In experiments on TiO2 (P42/mnm), the volume is 10.41 Å³/atom (diffraction). We ran rigid-ion Morse (force field) on columbite titania and found that its volume is 10.4 Å³ per atom.

When orthorhombic Zr6FeZn5 in Immm is calculated with GGA-PBEsol, the net moment is 0.01 μB per atom.